We ran r2SCAN on Sr2GaNbO6 (I4/m, No. 87) and found that its highest longitudinal-optic (LO) polar mode frequency is 759 cm^-1.

When K2Co(SeO3)2 (C2/m, No. 12) is calculated with r²SCAN+U and HSE06, the low-frequency dielectric constant is 8.4.

We ran r2SCAN on EuSnSbO6 (P312, No. 149) (temp. 600 K) and found that its a-axis lattice thermal conductivity is 4.8 W m-1 K-1, its lattice thermal conductivity κ_l in the b direction is 4.8 W m-1 K-1 and its lattice thermal conductivity along [001] is 3.7 W m-1 K-1.

When Ruddlesden–Popper Li2SrTa2O7 (I4/mmm, No. 139) is calculated with r2SCAN, the calculated minimum direct band gap with spin-orbit coupling is 3.09 eV. Experiment gives Li2SrTa2O7 (Cmcm) an optical gap of 3.9 eV (roughly, at an unstated temperature, by diffuse reflectance, on a powder).

We ran r²SCAN+SOC on conduction electrons in GaAlN2 (Pmc2_1, No. 26) and found that its thermopower S with 1e+18 carriers/cm³ at 900 K is -464 μV K⁻¹, its thermopower S with 1e+19 carriers/cm³ at 900 K is -270 μV K⁻¹ and its thermopower S with 1e+20 carriers/cm³ at 900 K is -106 μV K⁻¹.

When free holes in NdRuAsO (P4/nmm, No. 129) is calculated with r²SCAN+SOC (remark: The undoped crystal's own electrons and holes change the coefficient by 10 μV/K or more up to 10²¹ per cm³ at 300 K, up to 10²¹ at 600 K and up to 10²¹ at 900 K, and the second set's often at heavier doping and lower temperature too. Those values hang on the overlap, and on giving electrons and holes the same relaxation time. r2SCAN can close a real gap. In the DFT code and without spin-orbit coupling, HSE06 gives these bands no gap), the thermopower S with 1e+18 carriers/cm³ at 600 K is 4 μV K⁻¹, the thermopower S with 1e+19 carriers/cm³ at 600 K is 4 μV K⁻¹, the thermopower S with 1e+20 carriers/cm³ at 600 K is 4 μV K⁻¹ and the thermopower S with 1e+21 carriers/cm³ at 600 K is 2 μV K⁻¹.

We ran r²SCAN+rVV10 on Cs2Au2TiTe4 (C222) (at 300 K) and found that its lattice thermal conductivity is 0.46 W m-1 K-1, its κ_lat without phonon-isotope scattering is 0.47 W m-1 K-1, its lattice thermal conductivity of a polycrystal with 100 nm grains is 0.34 W m-1 K-1, its lattice heat diffusivity is 0.39 mm²/s, its ρc_v is 1.19 MJ/(m³ K) and its heat-capacity-weighted phonon–phonon linewidth in per cent of frequency is 5.6.

When AlOCl (Pmmn) (at 300 K) is calculated with r²SCAN+rVV10, the median group velocity v_g of the heat carriers in the most thermally resistive direction is 2.8 km/s and the median τ_ph (heat carriers, lowest-κ direction) is 120 ps.

When InMo3Se3 (P6_3/m, No. 176) is calculated with r²SCAN+SOC (remark: The undoped crystal's own electrons and holes change the coefficient by 10 μV/K or more up to 10²⁰ per cm³ at 300 K, up to 10²⁰ at 600 K and up to 10²⁰ at 900 K, and the second set's often at heavier doping and lower temperature too. Those values, of which some even have their sign reversed, hang on the overlap, and on giving electrons and holes the same relaxation time. r2SCAN can close a real gap. HSE06 gives these bands no gap), the intrinsic electron or hole concentration at 300 K is 4.9e+19 per cm³, the intrinsic electron or hole concentration at 600 K is 7.5e+19 per cm³ and the intrinsic electron or hole concentration at 900 K is 1.2e+20 per cm³.

When BaAuSn3 (I4mm, No. 107) is calculated with r2SCAN, the average phonon frequency of the Ba atoms is 67 cm^-1, the average phonon frequency of the Au atoms is 73 cm^-1 and the average phonon frequency of the Sn atoms is 106 cm^-1.

When Hf2ZrPd4Sb4 (I-42m) is calculated with r2SCAN, the average phonon frequency of the Hf atoms is 122 cm^-1, the average phonon frequency of the Zr atoms is 174 cm^-1, the average phonon frequency of the Pd atoms is 147 cm^-1 and the average phonon frequency of the Sb atoms is 137 cm^-1.

We ran r2SCAN on ZnO (P63mc) (at 300 K) and found that its lattice thermal conductivity is 37 W m-1 K-1, its κ_lat without phonon-isotope scattering is 41 W m-1 K-1, its lattice thermal conductivity of a polycrystal with 100 nm grains is 18 W m-1 K-1, its lattice heat diffusivity is 13 mm²/s, its ρc_v is 2.81 MJ/(m³ K) and its heat-capacity-weighted phonon–phonon linewidth in per cent of frequency is 0.74. Experimentally, ZnO (hexagonal, P63mc) has a thermal conductivity of 54 W/(m K) (300 K, mean over crystal axes).